According to HSE06@PBE, KAsGeO (R3m) has a calculated smallest direct gap of 1.495 eV. At the revPBE level, InGa2AlO6 (R3) shows a volume of 10.7 Å³/atom. In the lab, unstrained SiO2 (P42/mnm) shows an optical gap of 8.75 eV (single crystal, 290 K, optical absorption threshold). At the PBE0@PBE level, SiO2 (Fd-3m) (-0.5% biaxial strain in the (111) plane) shows a calculated smallest direct gap of 7.949 eV. According to r2SCAN, Cd3PBi (Cmme, orthorhombic) (remark: doubtful) has a density of states within about 0.2 eV of the Fermi level of 0.285 states/eV per atom. At the PBE+rVV10L level, HgMnSSe (R3m, rhombohedral) (in the unit cell of CdMnSSe) shows a calculated band gap of 0.00 eV. According to PBE, TiCo (Pm-3m, cubic) has a net moment of 0.40 μB/atom. According to PBE, AgRu3Si2 (P6/mmm, hexagonal) has a net moment of 0.38 μB/atom. At the PBE level, BeB12C2 (R-3m) shows a density of states within about 0.4 eV of the Fermi level of 0.198 states/eV per atom. At the PBE level, a sheet of TaS2 (-2.4% biaxial strain in its plane) shows a lowest optical phonon at the zone centre (negative if imaginary) of 228.6 cm⁻¹. At the LDA level, MnHgTe2 (R3m, rhombohedral) (remark: not the ground state; doubtful) shows a density of states within about 0.2 eV of the Fermi level of 0.129 states/eV per atom and a spin polarisation near the Fermi level of -15.39 %. According to PBEsol, manganese(II,III) oxide (Fdd2, orthorhombic) (uniaxial strain ∥ [001]: -1.6%) (remark: doubtful) has a hole mass (harmonic mean over directions) of 2.622 m_e. At the RPBE level, PbZnTe2 (R3m, rhombohedral) shows a mean electron mass of 0.44 m_e.